Formula, Space group, Case, measured, Theory, Result
Hf9Pb3C7, P3m1, ISPIN = 1, -, r2SCAN+rVV10, ρ 12.65 g/cm^3; cohesive energy 7.39 eV atom⁻¹; DOS at the Fermi level 0.26 per eV per atom
Cs2NiF6, Fm-3m, -, -, G0W0 with the Bethe-Salpeter equation (from r2SCAN), lowest direct exciton energy (G0W0+BSE) 1.36 eV; calculated Eb of the optical-gap exciton 4.68 eV
Li2SnTeO6, Pnn2, -, volume = 10.89 Å³/atom (diffraction), r2SCAN+rVV10, atomic volume 11 Å^3/atom
Ba3Ir2Ga, P-31m, -, -, r2SCAN, total magnetic moment per atom 0.0 μ_B/atom